DFT-PBEsol gives Ta2W3NbC6 (Cm) an average nearest-neighbor distance at the 6-coordinate Nb site of 2.233 Å.

DFT-HSE06 gives tetragonal In3AsSb2 (I-4m2, no. 119) (biaxially strained by +1.5% in the (100) plane, cell otherwise fixed) (remark: doubtful: the step to a band edge, which was taken from another method's bands, may not hold here) a theoretical band gap of 0.0 eV.

DFT-PBE predicts that tetragonal ordered TiGa0.5Al0.5 (P4/mmm, no. 123) (biaxially strained by +2.25% in the (001) plane, cell otherwise fixed) has a lowest zone-centre optic mode frequency (negative when imaginary) of 143.2 1/cm.

DFT-PBE gives monoclinic PbSbS2Br (C2/m, no. 12) (remark: doubtful) a harmonic mean of the directional hole effective masses of 0.790 m₀.

DFT-PBE predicts that orthorhombic iron nickel boride Fe2NiB3 (Cmcm, no. 63) ((001) plane strained biaxially by -1.5%) has a theoretical band gap of 0.0 eV.

DFT-PBE predicts that trigonal indium scandium aluminum oxide In2ScAlO4 (P-3m1, no. 164) (remark: doubtful) has an arithmetic mean of the Voigt and Reuss shear moduli of 62.36 GPa, a Young's modulus (Voigt–Reuss–Hill average) of 160.4 GPa, an elastic stiffness constant C11 of 217.4 GPa, an elastic stiffness constant C12 of 89.31 GPa, an elastic stiffness constant C13 of 43.88 GPa and an elastic stiffness constant C33 of 346.8 GPa.

r2SCANh gives trigonal tin oxide SnO2 (P3_221, no. 154) a theoretical band gap of 3.2 eV. In experiments on SnO2 (rutile, P42/mnm), the band gap is 3.7 eV (0 K).

DFT-HSE06 gives tetragonal Cd2BaPAs (P4mm, no. 99) a theoretical min. direct gap of 1.132 eV.

revPBE+D3(BJ) gives orthorhombic tridymite (SiO2) (C222_1, no. 20) (uniaxial strain ∥ [010]: +4.5%, transverse dimensions constant) (remark: doubtful) a harmonic mean of the directional hole effective masses of 2.774 m₀.

PBE0+D3(BJ)-ATM gives tetragonal potassium magnesium scandium nitride KMgScN2 (P-4m2, no. 115) (+1.6% [001] uniaxial strain) a theoretical min. direct gap of 4.129 eV.

rigid-ion Morse (force field) predicts that tetragonal barium strontium titanium oxide Ba2SrTi3O9 (P4mm, no. 99) ((001) plane strained biaxially by +1.6%) has a strain energy E_s of 4.271 meV atom⁻¹ and a mean biaxial stress (tension positive) of 3.323 GPa.

DFT-PBEsol gives rhombohedral copper scandium fluoride CuScF4 (R-3m, no. 166) a mass density of 4.422 g/cm³, an average nearest-neighbor distance of 2.119 Å, a unit-cell parameter a of 3.667 Å, a unit-cell parameter c of 17.85 Å and an average nearest-neighbor distance at the 8-coordinate Sc site of 2.133 Å.

DFT-PBEsol gives rhombohedral GaInNSb (R3m, no. 160) an atomic volume of 21 Å^3/atom.

BLYP gives cubic GeTe (Fm-3m, no. 225) an atomic volume of 30 Å^3/atom. As measured, it has a volume of 27.16 Å³/atom (diffraction).

SevenNet-l3i5 (machine-learned potential) gives ScAlAs2 (P4/mmm) an arithmetic mean of the Voigt and Reuss shear moduli of 29.53 GPa, a Young's modulus (Voigt–Reuss–Hill average) of 79.12 GPa, an elastic stiffness constant C11 of 125.6 GPa, an elastic stiffness constant C12 of 60.72 GPa, an elastic stiffness constant C13 of 59.93 GPa and an elastic stiffness constant C33 of 127.0 GPa.

PET-OMat-S (machine-learned potential) predicts that monoclinic scandium indium aluminum nitride ScIn3Al2N6 (Cm, no. 8) has an arithmetic mean of the Voigt and Reuss shear moduli of 65.09 GPa, a Young's modulus (Voigt–Reuss–Hill average) of 169.0 GPa, a Poisson's ratio ν_H in the Hill approximation of 0.298, a v_L (polycrystal) of 6.560 km s⁻¹, an aggregate shear-wave velocity V_S of 3.518 km s⁻¹ and a Debye temperature (elastic) of 486.7 K.